Simulation summary

formula & space group & case & lab value & method & result \\
\hline
Co2AgCu2 & R-3m & - & - & vdW-DF & net spin moment 0.63 μB/atom \\
AlBAs2 & - & 2D sheet & - & PBE & valence band maximum below the vacuum level 5.10 eV \\
Ti2Ni & Fd-3m & P = 3 GPa & Ti2Ni (Fd-3m) at ambient pressure: volume 15.11 Å³/atom (diffraction) & MEAM (force field) & average volume per atom 14.3 Å³/atom \\
NbRu3O8 & R-3 & -3.6% uniaxial strain along [1-100], other dimensions held & - & PBEsol & density of states within about 0.4 eV of the Fermi energy 0.631 states/eV per atom \\